{"compound": "zirconium titanium molybdenum nitride ZrTi2MoN2", "space_group": "P2/m, #10", "method": "r²SCAN", "lattice parameter along the a axis [Å]": 4.871, "b [Å]": 3.037, "unit-cell parameter c [Å]": 10.54}
{"compound": "hafnium germanide Hf3Ge2", "space_group": "P4/mbm, #127", "system": "(101)-oriented surface, 9.7 Å thin film", "method": "GGA-PBEsol", "γ_surf [J/m2]": 2.33}
{"compound": "Mg-Ag-Zn compound Mg5AgZn2", "space_group": "Fmmm, #69", "method": "BEEF-vdW", "electronic DOS in a window of about ±0.4 eV centered on the Fermi energy [states/eV per atom]": 0.342}
{"compound": "palladium gold antimonide Pd3AuSb8", "space_group": "R-3, #148", "system": "Pb_Sb center (next to 1 Au, 2 Pd and 1 Sb), sublattice concentration 1/16", "method": "r²SCAN", "electronic DOS in a window of about ±0.4 eV centered on the Fermi energy [states/eV per atom]": 0.335}
{"compound": "lead orthogermanate", "space_group": "Pmc2_1, #26", "method": "GGA-PBEsol", "average electron effective mass [m_e]": 0.34}
{"compound": "Pt-Pd-Cu compound Pt2Pd3Cu", "space_group": "P4/mmm, #123", "system": "(110)-oriented surface, 3.9 Å thin film", "method": "GGA-PBEsol", "remark": "doubtful", "electronic DOS in a window of about ±0.2 eV centered on the Fermi energy [states/eV per atom]": 1.490}
{"compound": "CaMn2Bi2", "space_group": "P-3m1", "observed": "ordered moment 3.85 μB (trigonal CaAl2Si2-type, for Mn, neutron diffraction)", "method": "rMS-RPBEl", "largest local spin magnetic moment μ_spin [Bohr magnetons]": 4.232}
{"compound": "Cd2HgSeTe2", "space_group": "P3m1, #156", "system": "neutral V_Cd center (next to 4 Se), relative to the pure elements, supercell of 36 atoms", "method": "TM", "remark": "doubtful: it includes the strain energy of another functional's geometry", "formation energy E_f [eV]": 2.86}
{"compound": "cadmium mercury zinc telluride CdHg2Zn2Te5", "space_group": "R3m, #160", "system": "(010)-oriented surface, 4.5 Å thin film", "method": "HSE", "ionization potential (IP) [eV]": 5.73}
{"compound": "niobium nitride Nb4N5", "space_group": "I4/m, #87", "system": "P_N center (5-fold site), sublattice concentration 1/20", "method": "r²SCAN+D3(BJ)", "electronic DOS in a window of about ±0.4 eV centered on the Fermi energy [states/eV per atom]": 0.237}
{"compound": "PdV2S2Se4", "space_group": "C2/m", "method": "optPBE-vdW", "electronic DOS in a window of about ±0.2 eV centered on the Fermi energy [states/eV per atom]": 0.283}
{"compound": "K2Sr2STe2", "space_group": "Immm, #71", "method": "HSE", "direction-averaged hole mass m_h (harmonic mean) [m_e]": 0.486}
{"compound": "(010) BaTeI surface", "space_group": "Immm, #71", "system": "16.2 Å thin film", "method": "r²SCAN", "γ_surf [J/m2]": 0.13}
{"compound": "Hf3CuZn8", "space_group": "Cm", "system": "neutral Zn vacancy (site 2 of 4), 36-atom cell, from the pure elements", "method": "r²SCAN", "formation energy E_f [eV]": 1.81}
{"compound": "Mn-Ag-Zn compound MnAgZn", "space_group": "P4/nmm, #129", "method": "PBEsol+DMFT", "maximum long-time d-shell magnetic moment in the paramagnetic phase [Bohr magnetons]": 0.584, "largest instantaneous d-shell magnetic moment [Bohr magnetons]": 2.083, "m*/m_band": 1.654}
{"compound": "GaAl6P3As4", "space_group": "C2/m, #12", "method": "GGA-PBEsol", "lattice parameter along the a axis [Å]": 12.16, "b [Å]": 3.638, "unit-cell parameter c [Å]": 10.97}